Calculated properties

| crystal | symmetry | measured | method | result |
|---|---|---|---|---|
| fcc gadolinium | - | - | r2SCAN | C11 45.0 GPa; C12 28.4 GPa; C44 31.3 GPa |
| Rb4Mg3SnCl12 | Im-3m, cubic | - | r²SCAN+rVV10 shifted to the HSE06 gap | direct-transition absorption onset at α = 10 × 10⁴ cm⁻¹ 4.78 eV; linear absorption coefficient (direct transitions, 589 nm) 0.00 per μm; limiting efficiency of a 0.5-micrometre-thick solar cell based on the direct absorption spectrum 0.0 % |
| Cu2ZnSnSeS3 | P1, triclinic | - | r2SCAN | C45 0.4 GPa; C46 0.8 GPa; C56 0.0 GPa |
| RaNbF6 | C2/m, monoclinic | - | r2SCAN | spontaneous magnetization 0.091 T |
| Sr3UN4 | P2/c, monoclinic | - | r2SCAN | average Sr Bader charge 1.44 e; average U Bader charge 2.45 e; average N Bader charge -1.69 e |
| Ca3Pt9B2As | P-3m1, trigonal | - | r2SCAN | perceptual lightness L* 82; color coordinate a* -4; color parameter b* 8; metric chroma C*_ab 9 |
| V3MoS8 | Cm, monoclinic | - | r²SCAN+rVV10 | volume scaling exponent of the magnetic moment 0.90; bulk modulus under hydrostatic loading 37.5 GPa |
| barium manganite | P-6m2, hexagonal | BaMnO3 (P63/mmc): ordered moment = 1.31 μB (for Mn, 1.7 K, neutron powder diffraction) | r²SCAN+U | max. atomic-sphere spin moment m_s 2.57 μ_B; average spin splitting in the highest 1 eV of occupied states 0.006 eV; mean spin splitting ⟨ΔE_s⟩ of the empty bands (lowest 1 eV) 0.001 eV; total energy of the lowest non-AM ordering minus that of the lowest AM ordering 2.2 meV per magnetic atom |
| Mg5Nb3N8 | R-3m, rhombohedral | - | r2SCAN | free-carrier plasma frequency 3.13 eV; √⟨v_F²⟩ 4.71 ×10⁵ m/s; ρλ 24.4 ×10⁻¹⁶ Ω m²; lowest Drude plasma frequency 2.53 eV; ω_p,max 3.39 eV; ρλ along the most favorable axis 21.6 ×10⁻¹⁶ Ω m² |
| YRuCu | Imma, orthorhombic | - | r2SCAN | atomic volume 17 Å³ per atom |
| Cs2AgScF6 | Fm-3m | - | r2SCAN | mean Bader basin volume V_Bader of Cs 32.2 Å³; mean Bader basin volume V_Bader of Ag 19.1 Å³; mean Bader basin volume V_Bader of Sc 8.1 Å³; mean Bader basin volume V_Bader of F 14.8 Å³ |
| Nb2MoGa2 | P4/mbm, tetragonal | - | r2SCAN | perceptual lightness L* 77; color coordinate a* 2; color parameter b* 0.00; metric chroma C*_ab 2 |